Calculations on mercury(II) chloride (HgCl2) (Pnma) with revPBE (remark: it relaxed far from the starting structure) yield a formation energy from the elements of -0.60 eV per atom. As measured, it has a formation enthalpy of -55 kcal/mol (HgCl2 type, 298 K).
Calculations on spinel mercury chromium selenide with BLYP yield a speed of sound for longitudinal waves of 3.79 km s⁻¹, a shear wave velocity of 1.99 km s⁻¹ and a θ_Debye of 226 K. Measurements on HgCr2Se4 (Fd-3m) find a Debye temperature of 540 K (spinel, high temperature range).
With revTPSS, we obtain for tetragonal calcium tungsten oxide a speed of sound for longitudinal waves of 4.45 km s⁻¹, a shear wave velocity of 2.31 km s⁻¹ and a θ_Debye of 323 K. Measurements on CaWO4 (I41/a) find a longitudinal speed of sound of 4.553 km/s (tetragonal, 295 K, Hill average of single-crystal elastic constants), a transverse speed of sound of 2.466 km/s (tetragonal, 293 K, Hill average of measured adiabatic single-crystal elastic constants) and a Debye temperature of 348.1 K (tetragonal, 295 K, from elastic constants, Hill average of measured adiabatic single-crystal elastic constants).
With GGA-PBE, we obtain for potassium peroxide (K2O2) (Cmce) a mean atomic volume of 19.7 Å³/atom. Experiment gives it a volume of 19.10 Å³/atom (diffraction).
With HSEsol, we obtain for Ce7Ni3 (P63mc) a formation energy from the elements of -0.23 eV per atom.
Calculations on As1 Ce1 Rh1 (Pnma) with r2SCAN+rVV10 yield an E_coh of 5.65 eV per atom.
Calculations on δ-titanium dihydride with vdW-DF3-opt2 yield a mean atomic volume of 7.1 Å³/atom. As measured, it has a volume of 7.42 Å³/atom (diffraction).
With HSE06+D3, we obtain for Ba1 Ga2 Ge2 O8 (P21/c) a high-frequency dielectric constant of 2.77.
With vdW-DF-cx, we obtain for vanadium (V) (Im-3m) a mean atomic volume of 13.0 Å³/atom. As measured, it has a volume of 13.88 Å³/atom (diffraction).
Calculations on D-type erbium sesquisulfide with GGA-PBE yield a mean atomic volume of 23.4 Å³/atom. In experiments on Er2S3 (P21/m), the volume is 22.95 Å³/atom (diffraction).
Calculations on tellurobismuthite (bismuth(III) telluride) with PBE0 (remark: without LO-TO splitting) yield a highest phonon wavenumber at q = 0 (without LO–TO splitting) of 150 cm^-1. In experiments on Bi2Te3 (R-3m), the highest zone-centre phonon is 134 cm⁻¹ (tetradymite, Raman spectroscopy).
Calculations on AlB2-type manganese diboride with HSE yield a spin moment of manganese of 3.53 μ_B. In the lab, it shows an ordered moment of 2.6 μB (powder, for Mn, neutron diffraction).